PBE gives ordered Zr₀.₅Hf₀.₅N [Pmmn] (uniaxial strain ∥ [010]: -1.5%) a density of states within about 0.2 eV of the Fermi level of 0.259 states/eV per atom, an energy relative to the unstrained cell of 4.264 meV/atom and a uniaxial stress, positive in tension of -7.552 GPa.
PBE+D3(BJ) predicts that InGa₄P₂Sb₃ [R3m] (+1.5% biaxial strain parallel to (0001)) has a density of states within about 0.2 eV of the Fermi level of 0.035 states/eV per atom.
PBE gives Mn2ReCSn [P4/mmm] a density of states within about 0.2 eV of the Fermi level of 0.568 states/eV per atom, a spin polarisation near the Fermi level of -24.12 % and a largest spin moment on one atom of 1.374 μB.
PBE predicts that rock-salt InAs [Fm-3m] has a density of states within about 0.2 eV of the Fermi level of 0.602 states/eV per atom and a mean Fermi velocity of 8.096 10⁵ m/s.
WC predicts that Mn2STe [R-3m] (+2.4% uniaxial strain along [0001]) (remark: doubtful) has a density of states within about 0.2 eV of the Fermi level of 0.275 states/eV per atom.
PBEsol gives Mo [Im-3m] a density of states within about 0.2 eV of the Fermi level of 0.624 states/eV per atom, a mean Fermi velocity of 7.878 10⁵ m/s, a shear modulus (Hill average) of 125.5 GPa, a Young's modulus (Hill average) of 327.2 GPa, an elastic constant C11 of 487.0 GPa and an elastic constant C12 of 171.8 GPa. Experiment gives it a shear modulus of 117 GPa (297 K), a Young's modulus of 329 GPa (fibre), a C11 of 466.1 GPa (bcc, single crystal, 300 K) and a C12 of 176 GPa (bcc).
LDA predicts that BaZrGe₂ [Pmn2₁] has a density of states within about 0.2 eV of the Fermi level of 0.613 states/eV per atom.
r²SCAN gives Pd₂Ge [P6₃/mmc] (at 6 GPa) a density of states within about 0.2 eV of the Fermi level of 0.467 states/eV per atom.
PBE gives MgAlCH [P4/mmm] (uniaxial strain ∥ [110]: -1.5%) a density of states within about 0.2 eV of the Fermi level of 0.105 states/eV per atom.
PBEsol predicts that antiperovskite Sc3InB [Pm-3m] (at 6 GPa) has a density of states within about 0.2 eV of the Fermi level of 1.105 states/eV per atom.
PBE gives LiMnAs [P4/nmm] (uniaxial strain ∥ [110]: +2%) a density of states within about 0.2 eV of the Fermi level of 0.471 states/eV per atom, a spin polarisation near the Fermi level of 0.15 % and a largest spin moment on one atom of 1.956 μB. When unstrained LiMnAs (tetragonal, antiferromagnetic, P4/nmm) is measured, the ordered moment is 3.72 μB (for Mn, 1.6 K, neutron powder diffraction).
LDA predicts that GaAlNAs [P3m1] (+4.5% uniaxial strain along [1-100]) has a density of states within about 0.2 eV of the Fermi level of 0.122 states/eV per atom.